{"compound": "Li₆O₂ClBr", "space_group": "P4/mmm", "method": "MACE-MPA-0 (machine-learned potential)", "K0 [GPa]": 57}
{"compound": "HfCoCuAl", "space_group": "Pmm2", "system": "on the lattice of TiCoCuAl", "method": "optB86b-vdW", "N(E) within ~0.2 eV of EF [states/eV per atom]": 0.591, "average vF [10⁵ m/s]": 4.178}
{"compound": "ZnSnN₂ (zinc tin nitride)", "space_group": "P3m1", "method": "revPBE+D3(BJ)", "formation energy [eV per atom]": 0.17}
{"compound": "W₃MoGeSi₇", "space_group": "Imm2", "method": "PET-OMat-S (machine-learned potential)", "V/N [Å³/atom]": 13.9}
{"compound": "MnHg₂Te₃", "space_group": "Cm", "system": "[010]–[001] shear strain: +1.5%", "method": "PET-OMat-S (machine-learned potential)", "energy relative to the unstrained structure [meV/atom]": 0.292, "σ_shear [GPa]": 0.172}
{"compound": "MnHfO2Br2", "space_group": "Pmm2", "system": "+2.4% uniaxial strain along [010]", "method": "rev-vdW-DF2", "distance from Mn to its farthest first-shell neighbor [Å]": 2.511, "⟨ε⊥⟩ [%]": -0.698}
{"compound": "K₂SeO", "space_group": "P6₃mc", "system": "ε = +1.6% along [0001], all other strain components zero", "method": "DFT-LDA", "theoretical lowest direct band-gap energy E_dir [eV]": 0.722}
{"compound": "MgSnN₂ (magnesium tin nitride)", "space_group": "P3m1", "system": "pressurized to 8 GPa", "method": "DFT (PBEsol)", "theoretical E_gap [eV]": 0.00, "lab value": "MgSnN2 (alloy, Fm-3m) at ambient pressure: band gap = 2.3 eV"}
{"compound": "ordered Zr₀.₅Ti₀.₅O₂", "space_group": "P2/c", "system": "(010)-plane biaxial strain: +1%", "method": "DFT (PBEsol)", "cell parameter a [Å]": 5.532, "lattice parameter b [Å]": 5.428, "c-axis lattice parameter [Å]": 5.818, "calculated density [g/cm3]": 4.365, "⟨dNN⟩ [Å]": 1.949, "shortest Zr–X distance (X in the first shell) [Å]": 2.050, "lab value": "unstrained Zr0.5Ti0.5O2 (orthorhombic, Pbcn): density = 5.15 g/cm³ (theoretical density from unit cell)"}
{"compound": "Zr3Si3N8", "space_group": "R3", "method": "TPSS", "effective mass of electrons [m_e]": 1.08}
{"compound": "In₃AlP₂As₂", "space_group": "Cm", "method": "GW (G0W0@PBE)", "theoretical lowest direct band-gap energy E_dir [eV]": 1.254}
{"compound": "RbLaS₂", "space_group": "R3̄m", "system": "(101̄0)-plane biaxial strain: -2.4%", "method": "DFT (PBEsol)", "energy relative to the unstrained structure [meV/atom]": 8.483, "average in-plane stress (tensile positive) [GPa]": -1.956}
{"compound": "CuSiO₃ (copper metasilicate)", "space_group": "Pmn2₁", "method": "r²SCAN+D4", "V/N [Å³/atom]": 11.8, "lab value": "CuSiO3 (R-3): volume = 15.50 Å³/atom (diffraction)"}
{"compound": "Tb6Mn23P", "space_group": "Fm-3m", "method": "DFT (PBE)", "formation energy [eV per atom]": 0.00}
{"compound": "Mn₃Ga", "space_group": "P2₁/m", "system": "(010)-plane biaxial strain: +1%", "method": "DFT (PBE)", "remark": "doubtful: the run may have ended in a false, metastable or unconverged electronic or spin state", "N(E) within ~0.2 eV of EF [states/eV per atom]": 0.812, "largest local spin magnetic moment μ_spin [μ_B]": 2.722, "lab value": "unstrained Mn3Ga (I4/mmm): ordered moment = 2 μB (powder, for Mn, neutron diffraction)"}
{"compound": "Cd6S2Se3Te", "space_group": "P3m1", "method": "WC", "remark": "doubtful: it includes the strain energy of another functional's geometry", "formation energy [eV per atom]": -0.53}